With PBE, we obtain for ordered AlP0.5As0.25Sb0.25 (010) (Cm, monoclinic) (8.1 Å film) an avg. NN distance rNN of 2.409 Å, a z_max − z_min of the slab's atomic positions of 7.238 Å and a minimum nearest-neighbour distance of 2.339 Å.
Calculations on Fe1 S1 Te1 (010) (Pmn21, orthorhombic) (19.4 Å film) with PBEsol+U (remark: doubtful: it includes the strain energy of another functional's geometry) yield a specific surface energy of 2.02 J m⁻².
Calculations on a neutral As_{i} center in ordered GaP0.5As0.5 (R3m, rhombohedral) (32-atom cell, from the pure elements) with WC (remark: doubtful: it includes the strain energy of another functional's geometry) yield a defect formation enthalpy ΔHf of 3.98 eV.
With PBE, we obtain for N1 Nb1 O1 (I41md, tetragonal) a volume per atom of 13.4 Å³/atom. When N1 Nb1 O1 (P21/c) is measured, the volume is 10.65 Å³/atom (diffraction).
With TPSS, we obtain for the (010) surface of In3PAsSb (Imm2) (4.4 Å film) (remark: doubtful: it includes the strain energy of another functional's geometry) a specific surface energy of 0.34 J m⁻².
Calculations on ordered Sn0.5Ge0.5Se0.5Te0.5 (R3m, rhombohedral) with PBEsol yield a unit-cell parameter a of 4.180 Å, a unit cell dimension c of 20.91 Å, a crystal density of 6.265 g/cm^3, an avg. NN distance rNN of 2.852 Å and a minimum nearest-neighbour distance of 2.851 Å.
Calculations on a 2D sheet of ordered WS1.5Se0.5 (C2/m, monoclinic) (1 layer) with PBE+D3(BJ) yield an energy of cleavage of 0.56 J m⁻².
With PBEsol, we obtain for ordered Zr0.25Ti0.75Si2 (C222, orthorhombic) a unit-cell parameter a of 8.302 Å, a b of 8.634 Å and a unit cell dimension c of 4.841 Å.
Calculations on the (100) surface of NiSi2 (I4/mcm) (8.2 Å film) with r2SCAN yield a near-Fermi-level density of states (DOS, window half-width ≈ 0.2 eV) of 0.375 states/eV per atom.
With HSE06@PBE, we obtain for a 2D sheet of ordered Sn0.5Ge0.5Se0.25Te0.75 (Pm, monoclinic) (2 layers) (remark: doubtful: the step to a band edge, which was taken from another method's bands, may not hold here) a VBM depth below vacuum of 3.86 eV.
Calculations on a Se_{B} center in Co2B (dicobalt boride) (I4/mcm, tetragonal) (1 in 8) with PBE yield a near-Fermi-level density of states (DOS, window half-width ≈ 0.4 eV) of 1.036 states/eV per atom, a spin polarisation in the vicinity of the Fermi level of -53.54 %, a net μ_spin per cell of 15.54 Bohr magnetons and a highest spin magnetic moment among all atomic sites of 1.128 Bohr magnetons.
Calculations on a sheet of MoW3P4Br4 with PBE yield an avg. NN distance rNN of 2.510 Å, a thickness between the outermost atoms of 3.449 Å, a unit-cell parameter a of 6.524 Å, a Mo–neighbour distance averaged over the 6 closest atoms of 2.551 Å and a W–neighbour distance averaged over the 6 closest atoms of 2.551 Å.
Calculations on the (10-10) surface of L11 NiCu (R-3m) (5.7 Å film) with r2SCAN (remark: doubtful) yield a WF of 4.65 eV.
With PBEsol, we obtain for the (11-20) surface of Ta2W2CN3 (P3m1) (7.3 Å film) a near-Fermi-level density of states (DOS, window half-width ≈ 0.2 eV) of 0.440 states/eV per atom.
Calculations on a thin (100)-oriented layer of SiO2 (silicon(IV) oxide) (about 8 Å thick, with S for the outermost O) with PBEsol+D3(BJ) yield a VBM depth below vacuum of 4.36 eV.
With r2SCAN, we obtain for C1 Cr1 Si1 V1 (R3m, rhombohedral) a unit-cell parameter a of 2.920 Å and a unit cell dimension c of 18.60 Å.
Calculations on the (100) surface of CoPdGe (P4/nmm) (7.1 Å film) with r2SCAN yield a magnetic moment of 0.43 Bohr magnetons per atom.
Calculations on cubic lanthanum dihydride (110) (7.9 Å film) with PBEsol yield a near-Fermi-level density of states (DOS, window half-width ≈ 0.2 eV) of 0.317 states/eV per atom.
With PBEsol, we obtain for a Br_{Te} center (3-fold site) in sylvanite (AuAgTe4) (1 in 16) a unit-cell parameter a of 8.821 Å, a b of 4.310 Å, a unit cell dimension c of 10.17 Å, an average nearest-neighbor distance at the 3-coordinate dopant site of 2.857 Å and a change in average atomic volume of -0.039 %.
Calculations on NbTa3Se8 (C2/m) with optB88-vdW (remark: doubtful: it includes the strain energy of another functional's geometry) yield a ΔEf of -0.65 eV/atom.
Calculations on a 2D sheet of ordered MoS0.5Se1.5 (Cm, monoclinic) (3 layers) with LDA (remark: doubtful) yield an effective mass of electrons of 0.69 m_e.
Calculations on the (100) surface of Mg2SnSiN4 (I-4) (9.4 Å film) with PBEsol yield a VBM depth below vacuum of 5.21 eV.
Calculations on the (11-20) surface of CdZn3O4 (P3m1) (6.6 Å film) with LDA yield an E_vac − E_CBM of 5.23 eV.
With LAK, we obtain for a neutral Va_{Sc} center in ordered Sc0.5Al0.5N (P4/mmm, tetragonal) (32-atom cell) (remark: doubtful: the moment doesn't fit the electron count, so bands are partly filled on this k-mesh) a net μ_spin per cell of 0.755 Bohr magnetons and a highest spin magnetic moment among all atomic sites of 0.242 Bohr magnetons.
Calculations on a 2D sheet of ordered InSe0.5S0.5 (P3m1, trigonal) (2 layers) with vdW-DF-C09 yield an effective mass of electrons of 0.19 m_e.
With LDA, we obtain for a neutral Se-on-Mo antisite (next to 6 Se) in MoSeTe (P-6m2) (24-atom cell) a computed maximum gap around the Fermi energy of 0.307 eV and a computed HOMO-LUMO energy gap ΔEHL of 0.000 eV.
Calculations on ordered Sr1.5Ca2.5InBi (Fmm2, orthorhombic) with PBE+SOC (remark: doubtful: it includes the strain energy of another functional's geometry) yield a ΔEf of -0.56 eV/atom.
With optB88-vdW, we obtain for Cd4 O1 S3 (P-43m, cubic) a computed band-gap energy of 0.36 eV.
Calculations on a neutral Si-on-Ta antisite in TaSiC2 (P63mc) (32-atom cell, from the pure elements) with PET-MAD-S 1.6 (machine-learned potential) yield a defect formation enthalpy ΔHf of -0.10 eV.
Calculations on the (010) surface of Cs2KRbS6 (Cm) (15.3 Å film) with PBEsol yield a specific surface energy of 0.23 J m⁻².
Calculations on a neutral Ge vacancy (site 5 of 6) in SnSi5Ge6 (P3m1) (48-atom cell) with r2SCAN yield an avg. 1NN radial relaxation around the defect (+ outward, − inward) of -0.356 Å and a greatest distance moved by any host atom of 0.480 Å.
With PBEsol, we obtain for a P_{Se} center (next to 3 Ti) in a sheet of TaTi2Se6 (tantalum titanium selenide) (16.7% P) a WF of 5.26 eV.